DFT results

According to DD-RSH-CAM, ScIn2GaN4 (C2/m) has a calculated direct gap E_g,dir of 2.401 eV.
According to HLE17, trigonal BaCa2P2 (P-3m1, trigonal) has a calculated direct gap E_g,dir of 2.173 eV.
At the HSE06 level, thortveitite (Sc2Si2O7) (C2/m) (+0.5% uniaxial strain along [001]) shows a calculated direct gap E_g,dir of 6.571 eV.
At the HSE06 level, RaPbWO6 (P312) shows a calculated direct gap E_g,dir of 2.584 eV.
At the PBEsol level, tetragonal FrLiHgS2 (I-4m2, tetragonal) shows a calculated direct gap E_g,dir of 1.123 eV.
According to PBEsol, tetragonal Ga2Te5 (I4/m, tetragonal) (uniaxial strain ∥ [100]: +2.25%, transverse dimensions constant) has a calculated direct gap E_g,dir of 0.801 eV. In the lab, Ga2Te5 (I4/m) shows a smallest direct gap of 1.36 eV (film, optical absorption corrected for scattering).
According to revPBE0, tetragonal SnSi5 (I-4m2, tetragonal) (uniaxial strain ε = -1.5% along [001]) has a calculated direct gap E_g,dir of 1.535 eV.
According to r2SCANh, tetragonal Al3NP2 (P-4m2, tetragonal) has a calculated direct gap E_g,dir of 1.262 eV.
At the r2SCAN+D3(BJ) level, Hg2Zn3Se4Te (R3m) (at 6 GPa) shows a calculated direct gap E_g,dir of 0.286 eV.
According to r2SCAN0, tetragonal LiLu2AuO2Te2 (P-4m2, tetragonal) has a calculated direct gap E_g,dir of 2.595 eV.
According to HSE12, rhombohedral ordered In1.5Ga0.5S1.5Se1.5 (R3, rhombohedral) (-1% (0001) biaxial strain) has a calculated direct gap E_g,dir of 0.752 eV, an E_strain of 2.352 meV per atom and an average in-plane stress (tensile positive) of -1.668 GPa.
At the HSE06 level, bct Si (I4/mmm, tetragonal) (at 6 GPa) shows a calculated direct gap E_g,dir of 0.795 eV. Measurements on Si (diamond, Fd-3m) at ambient pressure find a smallest direct gap of 3.35 eV (0 K, at zone centre).
At the HSE06 level, rhombohedral MgTiN2 (R-3m, rhombohedral) (+2% (0001) biaxial strain) shows a calculated direct gap E_g,dir of 2.532 eV, an E_strain of 13.06 meV per atom and an average in-plane stress (tensile positive) of 11.12 GPa.
According to r2SCAN+D3(BJ), orthorhombic Na2PbBr4 (Cmmm, orthorhombic) has a calculated direct gap E_g,dir of 3.763 eV.
At the PBE0 level, AgCd2InS4 (I-42m) (at 6 GPa) shows a calculated direct gap E_g,dir of 2.566 eV.
At the PBEsol level, monoclinic MgGa2GeN4 (Pm, monoclinic) shows a calculated direct gap E_g,dir of 1.538 eV.
At the PBE0 level, CaPtAs2O8 (C2/m) shows a calculated direct gap E_g,dir of 4.291 eV.
According to PBE0, SnZnS2 (P63mc) has a calculated direct gap E_g,dir of 2.833 eV.
At the PBEsol level, K3LuNb2O8 (P-3m1) shows a calculated direct gap E_g,dir of 4.420 eV.
According to HISS, tetragonal OF2 (I41/amd, tetragonal) has a calculated direct gap E_g,dir of 7.330 eV.
At the mTASK level, tetragonal Zn2SiO4 (I-42d, tetragonal) (at 9 GPa) shows a calculated direct gap E_g,dir of 5.052 eV. In experiments on Zn2SiO4 (willemite, R-3) at ambient pressure, the band gap is 5.4 eV.
According to HSE06, SnTeS4 (P2/m) has a calculated direct gap E_g,dir of 1.669 eV.
At the B1WC level, tetragonal HfO2 (+1.5% (110) biaxial strain) shows a calculated direct gap E_g,dir of 6.142 eV. When unstrained HfO2 (phase not stated) is measured, the smallest direct gap is 5.9 eV.
According to PBEsol, cuprite Cu2O (+2% (110) biaxial strain) has a calculated direct gap E_g,dir of 0.474 eV. Experimentally, unstrained Cu2O (cubic, Pn-3m) has a band gap of 2.17 eV (298 K).